r²SCAN predicts that Ga$_4$AlInN$_6$ (R3, no. 146) (biaxial ε$_∥$ = -1%, (11$\bar{2}$0) plane) has a theoretical bandgap energy of 2.22 eV.

TPSS predicts that CrHfF$_6$ (I4/mmm, no. 139) (non-spin-polarized) has a theoretical bandgap energy of 0.00 eV.

r2SCAN+D3(BJ) gives Pd2Sn3 (P63/mmc) (-4.5% biaxial strain in the (10-10) plane, other dimensions held) a theoretical bandgap energy of 0.00 eV.

HSE06+D3 gives SiBr4 (I-43m) a theoretical bandgap energy of 5.60 eV.

HSE06@PBE gives ZnHfS3 (R-3) (at 6 GPa) a theoretical bandgap energy of 2.05 eV.

HSE06 predicts that W6CoPtNi4 (Amm2) (-3% biaxial strain in the (100) plane) has a theoretical bandgap energy of 0.00 eV.

HSEsol predicts that CaLaAuCd (F-43m) (on the lattice of CaLaAuZn) has a theoretical bandgap energy of 0.00 eV.

HSE06 predicts that Bi3S4 (R-3m) has a theoretical bandgap energy of 0.00 eV.

HISS predicts that Ti8NiCd3 (P4/mmm) has a theoretical bandgap energy of 0.00 eV.

GW (G₀W₀@HSE06) gives ordered Mg$_{0.25}$Hg$_{0.75}$Se$_{0.5}$Te$_{0.5}$ (Cmm2, no. 35) a theoretical bandgap energy of 0.76 eV.

HSE06 gives Cd$_2$HgSSe$_2$ (P$\bar{3}$m1, no. 164) a theoretical bandgap energy of 0.00 eV.

In experiments on unstrained Y2SiO5 (C2/c), the optical gap is 6.69 eV (8 K). HSE06 predicts that X2-Y2SiO5 (C2/c) (+1% biaxial strain in the (010) plane) has a theoretical bandgap energy of 6.46 eV.